DFT results

Within DFT-PBE, Sn3HfF10 (space group Pmmm) (pressurized to 6 GPa) is found to have a volume of 13.1 Å³/atom. Within DFT-PBE, ZrSi3Ge4 (space group P3m1) is found to have a volume of 23.7 Å³/atom. zinc-blende AlP (space group F-43m) was studied in SevenNet-l3i5+D3(BJ) (machine-learned potential), where its volume equals 20.2 Å³/atom. Within DFT-PBEsol, CdZn2SeTe2 (space group Cm) (under biaxial strain of +1.2% in the (010) plane) is found to have a volume of 28.2 Å³/atom. ScInO3 (space group C2/m) was studied in MACE-MPA-0 (machine-learned potential), where its volume equals 13.0 Å³/atom. Within PET-OMat-S (machine-learned potential), Al4C2Ge (space group R3m) (pressurized to 4 GPa) is found to have a volume of 13.9 Å³/atom. B2 NiAl (space group Pm-3m) was studied in DFT-PBE, where its volume equals 12.1 Å³/atom. In the lab, it shows a volume of 11.96 Å³/atom (diffraction). ZnSe (space group Fm-3m) was studied in PET-OMat-S (machine-learned potential), where its volume equals 19.5 Å³/atom. Experimentally, ZnSe (F-43m) has a volume of 22.76 Å³/atom (diffraction).